With SevenNet-l3i5 (machine-learned potential), we obtain for AgTa3O8 (space group Pmmn) a compression modulus of 68 GPa. Calculations on Al3PSb2 (space group Imm2) (on the lattice of Ga3PSb2) with r2SCAN+D3(BJ) yield a compression modulus of 73 GPa. With PET-OMat-S (machine-learned potential), we obtain for Co2NiCu (space group Cm) a compression modulus of 185 GPa. Calculations on tetragonal PdPt$_3$Fe$_{12}$ (space group I4/mmm, No. 139) with MACE-MPA-0 (machine-learned potential) yield a compression modulus of 160 GPa. With DFT (PBE), we obtain for cubic BaSe (space group Fm$\bar{3}$m, No. 225) (cell parameters taken from BaS) a compression modulus of 56 GPa. Experimentally, unstrained BaSe (rock-salt, Fm-3m) has a bulk modulus of 36 GPa. Calculations on monoclinic ordered In$_{0.8}$Al$_{0.2}$Sb (space group Cm, No. 8) with PET-OMat-S (machine-learned potential) yield a compression modulus of 40 GPa. Calculations on Hf3ZrTi2N6 (space group P-1) with DFT (PBEsol) (remark: doubtful: it relaxed to a cell whose proportions differ from the given one's by over 8%) yield a compression modulus of 276 GPa. Calculations on hexagonal Na$_3$P with DFT-LDA yield a compression modulus of 30 GPa. When it is measured, the bulk modulus is 26.5 GPa (hexagonal Na3As-type, powder, 300 K, XRD pressure-volume data).